Computed values

Formula  Symmetry  Functional  Result  measured
copper indium tin selenide (CuInSnSe$_4$)  Imma  r2SCAN+rVV10 shifted to the HSE06 gap  refractive index n along [100] at λ = 589 nm 3.04; refractive index for 589 nm light polarised parallel to the b-axis 3.20; RI at 589 nm (along c) 3.31  -
sodium molybdenum nitride (Na$_3$MoN$_3$)  Cc  r2SCAN  rigidity modulus 29.6 GPa; Young's modulus E 75.8 GPa; Poisson ratio 0.28; theoretical density 3.26 g/cm3; modulus of hydrostatic compression 57.6 GPa; Ranganathan–Ostoja-Starzewski anisotropy index 0.65  -
copper indium aluminum selenide (CuIn$_4$AlSe$_8$)  P-42m  r2SCAN+rVV10  abs(C$_Q$) for In 133 MHz; highest zero-field quadrupole resonance frequency of the In nuclei 20.4 MHz; EFG tensor eigenvalue V$_{zz}$ for Al 0.63 ×10²¹ V/m²; asymmetry parameter of the electric field gradient at Al 0.00; abs(C$_Q$) for Al 2.25 MHz; highest zero-field quadrupole resonance frequency of the Al nuclei 0.674 MHz  -
Ti-Pd-Al compound Ti$_6$Pd$_5$Al  Immm  r2SCAN  mean atoms-in-molecules (AIM) basin volume for Ti 11.2 Å3; mean atoms-in-molecules (AIM) basin volume for Pd 21.1 Å3; mean atoms-in-molecules (AIM) basin volume for Al 13.8 Å3  -
copper chromium iridium oxide (CuCrIrO$_6$)  Cc  r2SCAN+U  mean Bader effective charge Q$_B$ of Cu 1.33 e; mean Bader effective charge Q$_B$ of Cr 2.08 e; mean Bader effective charge Q$_B$ of Ir 2.19 e; mean Bader effective charge Q$_B$ of O -0.93 e  -
Y-Sc-In compound YSc$_5$In$_4$  P4/mmm  r2SCAN  formation energy per atom -0.4 eV atom⁻¹  -
calcium nickel rhodium silicide (CaNiRhSi$_2$)  I-4m2  r2SCAN  real relative permittivity (n² − k²) at 633 nm -3.4; imaginary part of the relative permittivity at 633 nm 11  -
AgBS$_2$  P2$_1$  r2SCAN  E_above_hull 72 meV/atom; cohesive energy 4.04 eV atom⁻¹; theoretical density 3.96 g/cm3  -
TlAm2I6  P-31m  r2SCAN+rVV10  volume per atom 46 Å³/atom  -
Sc-Ru-Sn compound Sc$_8$Ru$_2$Sn  Imm2  r2SCAN  ħω_p (intraband, unscreened) 1.53 eV; lowest unscreened intraband plasma energy over electric-field directions 1.18 eV; ħω of the lowest plasmon 13.16 eV; solar absorptance of an opaque sample 48 %; daylight transmittance of a 10 nm film 24 %; width of the hyperbolic frequency range 0.00 eV  -
Cs-Au-Bi compound CsAuBi$_2$  P2/m  r2SCAN+rVV10  N(E$_F$) with SOC 0.32 per eV per atom  -
YbO$_3$H$_3$  R-3  r2SCAN  occupation n_1s per H atom 0.3; occupied H 1s band centre relative to the VBM -5.65 eV  -
AgW(PO4)2  C2/m  r2SCAN+U  E(VB) − E(VB−1) in the spin channel of the valence-band maximum 0.11 eV  -
lithium mercury sulfide (Li$_2$HgS$_2$)  C2/m  r2SCAN with spin–orbit coupling  SOC-induced valence-band spin splitting 0.00 meV; α (VB spin splitting) 0.00 eV Å; energy separation of the spin-split conduction bands 0.00 meV; conduction-band spin-splitting coefficient α 0.00 eV Å  -
Mg-Ni-Pt compound Mg$_8$NiPt$_2$  C2/m  r2SCAN  ω$_p$ 5.56 eV; √⟨v_F²⟩ 7.73 ×10⁵ m/s; ρ$_0$ × λ 13.1 ×10⁻¹⁶ Ω m²; minimum unscreened plasma frequency 4.84 eV; largest principal plasma frequency 6.00 eV; electrical resistivity times electron mean free path (ρ·λ) for transport along the best axis 11.3 ×10⁻¹⁶ Ω m²  -
cobalt telluride (Co$_3$Te$_4$)  C2/m  r2SCAN  electronic DOS at the Fermi energy 0.34 per eV per atom  -
Pd$_6$Ba$_2$SiB  R-3m  r2SCAN  reflectivity for light of wavelength 450 nm 43 %; reflectivity for light of wavelength 550 nm 50 %; reflectivity for light of wavelength 633 nm 49 %; reflectivity for light of wavelength 650 nm 48 %  -
Ta-Ni-Cu compound TaNi$_5$Cu$_2$  I4/mmm  r2SCAN  rigidity modulus 87.6 GPa; Young's modulus E 231 GPa; Poisson ratio 0.32; theoretical density 10.9 g/cm3; modulus of hydrostatic compression 213 GPa; Ranganathan–Ostoja-Starzewski anisotropy index 0.86  -
Mg4PtAu  P4/mmm  r2SCAN  occupation n_5d per Pt atom 9.6; occupied Pt 5d band center relative to the Fermi level -3.36 eV; occupation n_5d per Au atom 9.9; occupied Au 5d band center relative to the Fermi level -5.30 eV  -
Pd$_2$SrSbAs  P4/nmm  r2SCAN  abs. cross section per particle volume (small sphere in water, 400–700 nm) 35 μm²/μm³; abs. cross section per particle volume (small sphere in water, 700–1350 nm) 5.0 μm²/μm³  -
NiMgGe$_2$O$_6$  C2/c  r2SCAN+U  volume per atom 12 Å³/atom  -
protactinium ruthenium silicide (Pa$_2$Ru$_3$Si)  R-3m  HSE06  theoretical VBM–CBM gap 0.0 eV  -
Na3YBi2S6  C2/m  r2SCAN  volume per atom 24 Å³/atom  -
cobalt aluminum boride (Co$_2$AlB$_2$)  Cmmm  r2SCAN  reflectivity for light of wavelength 450 nm 38 %; reflectivity for light of wavelength 550 nm 38 %; reflectivity for light of wavelength 633 nm 43 %; reflectivity for light of wavelength 650 nm 44 %  -
gallium vanadium oxide (GaVO$_2$)  C2/m  r2SCAN+U  ω$_p$ 2.03 eV; √⟨v_F²⟩ 5.79 ×10⁵ m/s; ρ$_0$ × λ 74.3 ×10⁻¹⁶ Ω m²; minimum unscreened plasma frequency 0.64 eV; largest principal plasma frequency 2.72 eV; electrical resistivity times electron mean free path (ρ·λ) for transport along the best axis 40.4 ×10⁻¹⁶ Ω m²  -
Sc-Mg-Pd-Au compound ScMgPdAu  F-43m  r2SCAN  mean Bader effective charge Q$_B$ of Sc 1.65 e; mean Bader effective charge Q$_B$ of Mg 1.58 e; mean Bader effective charge Q$_B$ of Pd -1.42 e; mean Bader effective charge Q$_B$ of Au -1.82 e  -
HgTl$_2$SiS$_4$  I-42m  HSE06  theoretical VBM–CBM gap 1.7 eV  -
Ra2PtH6  Cmce  r2SCAN shifted to the HSE06 gap  refractive index n along [100] at λ = 589 nm 2.19; refractive index for 589 nm light polarised parallel to the b-axis 2.49; RI at 589 nm (along c) 2.49  -
Y-Ir-Ga compound Y$_8$IrGa$_2$  C2/m  r2SCAN  Im ε$_{inter}$ at ħω = 3 eV 11; Im ε$_{inter}$ at ħω = 5 eV 6.0  -
Zr-Ag-Ga compound Zr$_3$AgGa$_3$  C2/m  r2SCAN  lightness (L*) 73; a* (CIELAB colour) 2; CIELAB b* (+ yellow, − blue) 4; CIELAB chroma 4  -
LiSb$_3$O$_8$  P2$_1$/c  r2SCAN  volume per atom 11 Å³/atom  volume = 11.20 Å³/atom (diffraction)
LaMgCu  C2/m  r2SCAN  elastic stiffness constant C$_{11}$ 60.7 GPa; elastic stiffness constant C$_{12}$ 42.5 GPa; elastic stiffness constant C$_{13}$ 22.7 GPa; elastic stiffness constant C$_{22}$ 69.5 GPa; elastic stiffness constant C$_{23}$ 37.7 GPa; elastic stiffness constant C$_{33}$ 83.0 GPa  -